First-principles data

DFT (PBE) predicts that NiSnV [Cmcm, #63] has a cell length a of 4.416 Å, a b of 7.617 Å and a c-axis length of 5.469 Å.
PET-OMat-S (machine-learned potential) gives AsCoRu [P4/nmm, #129] a lowest zone-centre optic mode frequency (negative when imaginary) of 119.4 cm^-1.
rev-vdW-DF2 predicts that AlBN2 [P3m1, #156] (at a pressure of 2 GPa) has a calculated direct gap E_g,dir of 1.185 eV.
SevenNet-l3i5+D3(BJ) (machine-learned potential) gives ordered Hf0.4Zr0.6O2 [R-3m, #166] a V/N of 11.0 A^3/atom.
DFT (PBEsol) predicts that Si4TaZr [F222, #22] has a V/N of 15.2 A^3/atom.
DFT (PBEsol) predicts that BLaPt2 [P6222, #180] (under biaxial strain of +4.5% in the (0001) plane) has a density of states within about 0.4 eV of the Fermi energy of 0.386 states/eV per atom.
DFT (r2SCAN) predicts that CdZn3S4 [P3m1] (+2.4% uniaxial strain along [1-100]) has a hole effective mass m_h* harmonically averaged over directions of 0.542 m0, a strain energy per atom of 2.974 meV per atom and a uniaxial stress σ (positive in tension) of 1.912 GPa.
PET-OMat-S (machine-learned potential) gives Cl4Cs2KLi [P4mm, #99] a single-crystal elastic constant C44 of 3.04 GPa, a ν (Hill average) of 0.346, a polycrystalline P-wave velocity of 2.516 km s⁻¹, a transverse sound velocity v_t of the polycrystalline aggregate of 1.221 km s⁻¹ and an elastic-constant Debye temperature T_D of 123.1 K.
Tersoff (force field) gives SiGe [P3m1] (+1.5% biaxial strain in the (0001) plane, other dimensions held) (remark: without LO-TO splitting) a highest phonon wavenumber at q = 0 (without LO–TO splitting) of 490 cm^-1. In the lab, Si0.5Ge0.5 (diamond-type random alloy, Fd-3m) shows a highest zone-centre phonon of 490 cm⁻¹ (film, 300 K, Raman scattering).
GLLB-SC gives SbI3 [P63] an effective mass of electrons of 0.50 m0.
DFT (PBE) gives C3Si2Ti [P3m1, #156] (+3% uniaxial strain parallel to [0001]) a cell length a of 3.150 Å, a c-axis length of 16.21 Å, a ρ_calc of 3.341 g/cc, an average nearest-neighbour interatomic distance of 1.940 Å, a minimum first-shell distance around C of 1.909 Å and a maximum first-shell bond length around carbon of 2.145 Å.
rev-vdW-DF2 predicts that AlCl6Cs2Cu [Fm-3m, #225] has a V/N of 24.9 A^3/atom.
DFT (PBE) predicts that 4H-silicon carbide has a compression modulus of 213 GPa. In the lab, SiC (P63mc) shows a bulk modulus of 220 GPa (4H, 300 K).
PBEsol0 predicts that Li2FeO3 [Cmc21] (-2% biaxial strain in the (100) plane) has a magnetic moment per atom of 0.00 μ_B/atom.
DFT (LDA) gives sodium antimonide [Pmm2, #25] a density of states within about 0.2 eV of the Fermi energy of 0.228 states/eV per atom.
DFT (LDA) predicts that thallium indium disulfide-III has an E_form of -0.65 eV atom⁻¹.